Computed values

## alumina in R3m, temperature: 300, grain: 1
hybrid DFT (HSE06) results
highest principal lattice thermal conductivity at 300 K from the Peierls–Boltzmann equation with the HSE06 hybrid functional: 17.35 W/(m·K)
mean phonon thermal conductivity κph at 300 K for isotopically pure material (Boltzmann transport, HSE06): 16.89 W/(m·K)
τ_4ph⁻¹/τ_tot⁻¹ for heat-carrying phonons at T = 300 K (HSE06, Boltzmann equation): 5.7 %
phonon mean free path at 50% cumulative lattice thermal conductivity at 300 K (BTE, HSE06): 16.3 nm
lattice thermal conductivity κa at 300 K (Boltzmann transport, HSE06 hybrid functional): 16.64 W/(m·K)
κL along b at 300 K (BTE, HSE06): 16.64 W/(m·K)
measured: Al2O3 (corundum, R-3c): thermal conductivity 0.3 W/(cm K) (in the basal plane, 298 K)

## hafnium trisulfide in P21/m, temperature: 300
HSE06+D3 results
highest principal lattice thermal conductivity at 300 K from the Peierls–Boltzmann equation with the HSE06 hybrid functional: 26.23 W/(m·K)
mean phonon thermal conductivity κph at 300 K for isotopically pure material (Boltzmann transport, HSE06): 14.24 W/(m·K)
τ_4ph⁻¹/τ_tot⁻¹ for heat-carrying phonons at T = 300 K (HSE06, Boltzmann equation): 8.0 %
phonon mean free path at 50% cumulative lattice thermal conductivity at 300 K (BTE, HSE06): 81.0 nm
lattice thermal conductivity κa at 300 K (Boltzmann transport, HSE06 hybrid functional): 13.81 W/(m·K)
κL along b at 300 K (BTE, HSE06): 26.23 W/(m·K)

## MgPtO3 in R3c, temperature: 300
hybrid DFT (HSE06) results
highest principal lattice thermal conductivity at 300 K from the Peierls–Boltzmann equation with the HSE06 hybrid functional: 48.46 W/(m·K)
mean phonon thermal conductivity κph at 300 K for isotopically pure material (Boltzmann transport, HSE06): 42.14 W/(m·K)
τ_4ph⁻¹/τ_tot⁻¹ for heat-carrying phonons at T = 300 K (HSE06, Boltzmann equation): 2.7 %
phonon mean free path at 50% cumulative lattice thermal conductivity at 300 K (BTE, HSE06): 138.1 nm
lattice thermal conductivity κa at 300 K (Boltzmann transport, HSE06 hybrid functional): 38.05 W/(m·K)
κL along b at 300 K (BTE, HSE06): 38.05 W/(m·K)

## aluminum nitride, temperature: 300
hybrid DFT (HSE06) results
highest principal lattice thermal conductivity at 300 K from the Peierls–Boltzmann equation with the HSE06 hybrid functional: 343.60 W/(m·K)
mean phonon thermal conductivity κph at 300 K for isotopically pure material (Boltzmann transport, HSE06): 333.45 W/(m·K)
τ_4ph⁻¹/τ_tot⁻¹ for heat-carrying phonons at T = 300 K (HSE06, Boltzmann equation): 2.0 %
phonon mean free path at 50% cumulative lattice thermal conductivity at 300 K (BTE, HSE06): 260.2 nm
lattice thermal conductivity κa at 300 K (Boltzmann transport, HSE06 hybrid functional): 343.60 W/(m·K)
κL along b at 300 K (BTE, HSE06): 343.60 W/(m·K)
measured: thermal conductivity 180 W/(m K) (wurtzite, ceramic)

## Ba2ZnAs2 in Ibam, temperature: 300
hybrid DFT (HSE06) results
highest principal lattice thermal conductivity at 300 K from the Peierls–Boltzmann equation with the HSE06 hybrid functional: 1.56 W/(m·K)
mean phonon thermal conductivity κph at 300 K for isotopically pure material (Boltzmann transport, HSE06): 1.27 W/(m·K)
τ_4ph⁻¹/τ_tot⁻¹ for heat-carrying phonons at T = 300 K (HSE06, Boltzmann equation): 6.4 %
phonon mean free path at 50% cumulative lattice thermal conductivity at 300 K (BTE, HSE06): 19.0 nm
lattice thermal conductivity κa at 300 K (Boltzmann transport, HSE06 hybrid functional): 1.01 W/(m·K)
κL along b at 300 K (BTE, HSE06): 1.23 W/(m·K)

## Pb2TiO6 in P42/mnm, temperature: 300
hybrid DFT (HSE06) results
highest principal lattice thermal conductivity at 300 K from the Peierls–Boltzmann equation with the HSE06 hybrid functional: 6.26 W/(m·K)
mean phonon thermal conductivity κph at 300 K for isotopically pure material (Boltzmann transport, HSE06): 6.25 W/(m·K)
τ_4ph⁻¹/τ_tot⁻¹ for heat-carrying phonons at T = 300 K (HSE06, Boltzmann equation): 7.5 %
phonon mean free path at 50% cumulative lattice thermal conductivity at 300 K (BTE, HSE06): 20.0 nm
lattice thermal conductivity κa at 300 K (Boltzmann transport, HSE06 hybrid functional): 6.21 W/(m·K)
κL along b at 300 K (BTE, HSE06): 6.21 W/(m·K)

## GaCrVO4Cl in C2/m, temperature: 300
hybrid DFT (HSE06) results
remark: without scattering by spins
highest principal lattice thermal conductivity at 300 K from the Peierls–Boltzmann equation with the HSE06 hybrid functional: 34.19 W/(m·K)
mean phonon thermal conductivity κph at 300 K for isotopically pure material (Boltzmann transport, HSE06): 17.40 W/(m·K)
lattice thermal conductivity κa at 300 K (Boltzmann transport, HSE06 hybrid functional): 10.56 W/(m·K)
κL along b at 300 K (BTE, HSE06): 34.19 W/(m·K)
κL,c (300 K, BTE, HSE06): 6.26 W/(m·K)

## CsNi3ScHf2Te6 in P31m, temperature: 300
hybrid DFT (HSE06) results
highest principal lattice thermal conductivity at 300 K from the Peierls–Boltzmann equation with the HSE06 hybrid functional: 1.93 W/(m·K)
mean phonon thermal conductivity κph at 300 K for isotopically pure material (Boltzmann transport, HSE06): 1.36 W/(m·K)
τ_4ph⁻¹/τ_tot⁻¹ for heat-carrying phonons at T = 300 K (HSE06, Boltzmann equation): 10.0 %
phonon mean free path at 50% cumulative lattice thermal conductivity at 300 K (BTE, HSE06): 18.9 nm
lattice thermal conductivity κa at 300 K (Boltzmann transport, HSE06 hybrid functional): 1.93 W/(m·K)
κL along b at 300 K (BTE, HSE06): 1.93 W/(m·K)

## germanium dioxide in P2/m, temperature: 300
hybrid DFT (HSE06) results
highest principal lattice thermal conductivity at 300 K from the Peierls–Boltzmann equation with the HSE06 hybrid functional: 43.73 W/(m·K)
mean phonon thermal conductivity κph at 300 K for isotopically pure material (Boltzmann transport, HSE06): 27.35 W/(m·K)
τ_4ph⁻¹/τ_tot⁻¹ for heat-carrying phonons at T = 300 K (HSE06, Boltzmann equation): 2.2 %
phonon mean free path at 50% cumulative lattice thermal conductivity at 300 K (BTE, HSE06): 71.0 nm
lattice thermal conductivity κa at 300 K (Boltzmann transport, HSE06 hybrid functional): 16.02 W/(m·K)
κL along b at 300 K (BTE, HSE06): 43.73 W/(m·K)
measured: GeO2 (P42/mnm): thermal conductivity 52.9 W/(m K) (film, 1100 nm, along c, 300 K, time-domain thermoreflectance)

## hafnium carbodiimide in Pbcn
hybrid DFT (HSE06) results
highest principal lattice thermal conductivity at 300 K from the Peierls–Boltzmann equation with the HSE06 hybrid functional: 2.95 W/(m·K)

## AlSiCN in P3m1, temperature: 300
hybrid DFT (HSE06) results
highest principal lattice thermal conductivity at 300 K from the Peierls–Boltzmann equation with the HSE06 hybrid functional: 349.99 W/(m·K)
mean phonon thermal conductivity κph at 300 K for isotopically pure material (Boltzmann transport, HSE06): 321.70 W/(m·K)
τ_4ph⁻¹/τ_tot⁻¹ for heat-carrying phonons at T = 300 K (HSE06, Boltzmann equation): 1.6 %
phonon mean free path at 50% cumulative lattice thermal conductivity at 300 K (BTE, HSE06): 494.8 nm
lattice thermal conductivity κa at 300 K (Boltzmann transport, HSE06 hybrid functional): 349.99 W/(m·K)
κL along b at 300 K (BTE, HSE06): 349.99 W/(m·K)

## Pd2TiO6 in P21/m, temperature: 300
hybrid DFT (HSE06) results
highest principal lattice thermal conductivity at 300 K from the Peierls–Boltzmann equation with the HSE06 hybrid functional: 45.47 W/(m·K)
mean phonon thermal conductivity κph at 300 K for isotopically pure material (Boltzmann transport, HSE06): 23.54 W/(m·K)
τ_4ph⁻¹/τ_tot⁻¹ for heat-carrying phonons at T = 300 K (HSE06, Boltzmann equation): 8.2 %
phonon mean free path at 50% cumulative lattice thermal conductivity at 300 K (BTE, HSE06): 80.7 nm
lattice thermal conductivity κa at 300 K (Boltzmann transport, HSE06 hybrid functional): 15.12 W/(m·K)
κL along b at 300 K (BTE, HSE06): 45.47 W/(m·K)